First-principles data

According to r2SCAN meta-GGA, Na$_{2}$TeO$_{4}$ (space group Pbcn, no. 60) has an atomic volume of 13.0 A^3/atom. Experimentally, Na2TeO4 (Pbcn) has a volume of 13.22 Å³/atom (diffraction).
According to r2SCAN meta-GGA, K3Y3AgMgGaSe3S6 (space group P1) has an atomic volume of 25.9 A^3/atom.
At the r²SCAN+rVV10 level, TlIn2(BO3)3 (space group P-3c1) shows a formation enthalpy of -2.14 eV per atom.
According to DFT (PBEsol), the (131) surface plane of W$_{4}$BeB$_{4}$ (space group Cmcm, no. 63) has a surface energy γ of 2.65 J m-2.
At the r²SCAN+U level, PtTi13O28 (space group C2) shows an atomic volume of 11.5 A^3/atom.
At the r2SCAN meta-GGA level, the (001) surface plane of Nb$_{4}$N$_{5}$ (space group I4/m, no. 87) (remark: on (001), with the saddle 0.27 eV below the gas) shows a NH$_{3}$ dissociation barrier starting from the gas-phase molecule at the r2SCAN level of 0.00 eV.
According to r²SCAN+rVV10, V$_{2}$O$_{5}$·3H$_{2}$O (space group P1, no. 1) has an atomic volume of 9.9 A^3/atom.
According to r2SCAN meta-GGA, ZrTa$_{2}$SnC$_{2}$ (space group P-6m2, no. 187) has a B$_{0}$ of 151 GPa.
According to r2SCAN meta-GGA, Na$_{3}$LiW$_{2}$Mo$_{4}$Se$_{8}$ (space group P-1, no. 2) has an atomic volume of 20.2 A^3/atom.
According to r2SCAN meta-GGA, Hg$_{2}$Ni$_{2}$O$_{7}$ (space group Fd-3m, no. 227) has a maximum on-site magnetic moment of 0.38 μ_B, a volume magnetization μ$_{0M}$ of 0.20 T, an absolute spin polarisation at the Fermi level of 97 % and an energy by which FM order is favored over the best competing order of 15 meV per magnetic atom.
According to HSE06 hybrid DFT, Pb$_{16}$HgZr$_{15}$O$_{48}$ (space group R3, no. 146) has a calculated VBM–CBM gap of 2.36 eV.
According to rev-vdW-DF2, BaH$_{2}$S$_{4}$ (space group P2$_{1}$, no. 4) has a barrier height for layer gliding of 12.66 meV Å⁻² and an interlayer sliding barrier (at the harder gap if there are two) of 12.66 meV Å⁻².
At the r2SCAN meta-GGA level, NaCo₄As₁₂ (space group Im3̄) shows a formation enthalpy of -0.29 eV per atom.
According to r²SCAN+rVV10, Sr$_{2}$N (space group P6$_{3}$mc, no. 186) has a formation enthalpy of -0.72 eV per atom.
At the r2SCAN meta-GGA level, YBi$_{3}$O$_{6}$ (space group Ia-3, no. 206) shows a calculated density of 8.16 g/cm3, a decomposition energy ΔE$_{d}$ (compound minus competing phases) of 101 meV atom⁻¹ and an E$_{coh}$ per atom of 4.65 eV per atom.
At the r2SCAN meta-GGA level, MnRh$_{2}$ZnSb (space group I4/mmm, no. 139) shows a B$_{0}$ of 122 GPa.